- tetragonal Al3Cu2Ti (P4/mmm, tetragonal): PBEsol electrical resistivity at 300 K 19.6 micro-ohm cm
- hexagonal InZr3 (P63/mmc, hexagonal): r2SCAN electrical resistivity at 300 K 55.6 micro-ohm cm
- orthorhombic AgCuY (Cmcm, orthorhombic): r2SCAN electrical resistivity at 300 K 20.4 micro-ohm cm
- tetragonal Pd2CaGe2 (I4/mmm, tetragonal): r2SCAN electrical resistivity at 300 K 23.3 micro-ohm cm
- CaY3 (P-6m2): PBEsol (remark: doubtful) electrical resistivity at 300 K 150.4 micro-ohm cm
- Ca2CuNi2 (Immm): r2SCAN electrical resistivity at 300 K 14.8 micro-ohm cm
- Lu3Ag2Al (P-3m1): PBEsol electrical resistivity at 300 K 42.7 micro-ohm cm
- monoclinic W2Ta2CN3 (Pm, monoclinic): PBEsol electrical resistivity at 300 K 21.4 micro-ohm cm
- trigonal NiPtSi (P3m1, trigonal), uniaxial [1-100] strain of +1.2%: r2SCAN electrical resistivity at 300 K 10.6 micro-ohm cm [lab value: unstrained NiPtSi (P-62m): resistivity = 273 μΩ cm (polycrystal, 300 K, four-probe)]
- orthorhombic NbWC2 (Amm2, orthorhombic), at the lattice parameters of WMoC2: PBEsol electrical resistivity at 300 K 24.1 micro-ohm cm
- tetragonal Ga2NiRuCa (I-4m2, tetragonal): PBEsol electrical resistivity at 300 K 50.5 micro-ohm cm
- tetragonal ZrSc4Ag (P4/mmm, tetragonal): r2SCAN electrical resistivity at 300 K 93.2 micro-ohm cm
- orthorhombic NbW3 (Ama2, orthorhombic): r2SCAN electrical resistivity at 300 K 35.7 micro-ohm cm
- V2CGa (R-3m): PBEsol electrical resistivity at 300 K 20.0 micro-ohm cm
- tetragonal ZnPd2MgCa (I-4m2, tetragonal): r2SCAN electrical resistivity at 300 K 8.2 micro-ohm cm
- RuAl7 (Fmmm): r2SCAN electrical resistivity at 300 K 16.2 micro-ohm cm
- IrPdO2 (R-3m): PBEsol electrical resistivity at 300 K 21.2 micro-ohm cm
- tetragonal Ga6NiCa (P4/mmm, tetragonal): PBEsol electrical resistivity at 300 K 13.9 micro-ohm cm
- tetragonal Zn2ZrSi (P4/mmm, tetragonal), at the lattice parameters of TiZn2Si: r2SCAN electrical resistivity at 300 K 6.3 micro-ohm cm
- hexagonal NiRu2 (P-62m, hexagonal): r2SCAN electrical resistivity at 300 K 25.8 micro-ohm cm
- rhombohedral ScCaSe2 (R-3m, rhombohedral), at the lattice parameters of CaYSe2: r2SCAN electrical resistivity at 300 K 45.4 micro-ohm cm
- rhombohedral Cu2SrGe (R-3m, rhombohedral), at the lattice parameters of SrCu2Sn: PBEsol electrical resistivity at 300 K 31.6 micro-ohm cm
- Zr4Au (I4/mmm): PBEsol electrical resistivity at 300 K 58.3 micro-ohm cm
- tetragonal InAu6 (P4/mmm, tetragonal), at the lattice parameters of Au6Ag: r2SCAN electrical resistivity at 300 K 11.8 micro-ohm cm